Calculated properties

Task: estimate the r2SCAN meta-GGA result for Ti₂ZrLuP₂ (I4mm).
Answer: compression modulus 136 GPa

Q: What does PET-OMAD-S (machine-learned potential) give for Sc3ZnIn3Si2 (P-62m)?
A: The compression modulus is 82 GPa.

Task: estimate the DFT (PBEsol) result for Au₂SnSb (Pm).
Answer: compression modulus 97 GPa

Q: What does DFT (PBEsol) give for Pd₄CdSc (F4̄3m)?
A: The compression modulus is 153 GPa.

Task: estimate the DFT (PBEsol) result for ordered Sn₀.₂₅Si₀.₇₅O₂ (Pmmm).
Answer: compression modulus 259 GPa

In experiments on MgSO4 (Cmcm), the bulk modulus is 64.11 GPa (neutron powder diffraction to 6.4 GPa at room temperature).
Q: What does r2SCAN meta-GGA give for alpha-magnesium sulfate?
A: The compression modulus is 80 GPa.

Task: estimate the HSE06+D3(BJ) result for Sc₂CH₂ (P3̄m1).
Answer: compression modulus 133 GPa

Task: estimate the DFT (PBEsol) result for Zn₃LiBa₄Ge₄ (I4̄2m).
Answer: compression modulus 32 GPa